DFT results

r2SCAN meta-GGA gives orthorhombic In4AuAg (space group #38) a volume of 23 Å³ per atom.
PET-MAD-S 1.6 (machine-learned potential) predicts that orthorhombic Mo6Ta (space group #69) has a volume of 16 Å³ per atom.
MACE-MPA-0 (machine-learned potential) predicts that tetragonal Ni2CuTi5 (space group #123) has a volume of 14 Å³ per atom.
r2SCAN meta-GGA predicts that tetragonal CaCu2GeSe4 (space group #121) has a volume of 24 Å³ per atom.
DFT-LDA predicts that tetragonal AgRb2F5 (space group #123) has a volume of 17 Å³ per atom.
DFT (PBEsol) predicts that orthorhombic ZnMg3SeS2Te (space group #25) (Pmm2 order with 57% unlike pairs) has a volume of 25 Å³ per atom.
r2SCAN meta-GGA predicts that tetragonal CoTa2 (space group #140) (-0.8% uniaxial strain along [001]) has a volume of 15 Å³ per atom. In experiments on unstrained CoTa2 (I4/mcm), the volume is 15.49 Å³/atom (diffraction).
DFT (PBEsol) gives cubic Cu2NiTi (space group #216) a volume of 12 Å³ per atom.
DFT (PBEsol) predicts that cubic PtO2 (space group #205) (-1.2% biaxial strain in the (111) plane) has a volume of 10 Å³ per atom.
DFT (PBEsol) predicts that rhombohedral CdFe6Si (space group #166) has a volume of 12 Å³ per atom.
optPBE-vdW gives triclinic C4H5N3O2 (space group #1) (at 4 GPa) (remark: doubtful: it relaxed to a cell whose proportions differ from the given one's by over 8%) a volume of 8 Å³ per atom. Experiment gives C4H5N3O2 (P1) at ambient pressure a volume of 9.69 Å³/atom (105 K, diffraction).
PET-OMat-S (machine-learned potential) predicts that W4ReMo3Sn4 (space group Amm2) has a volume of 19 Å³ per atom.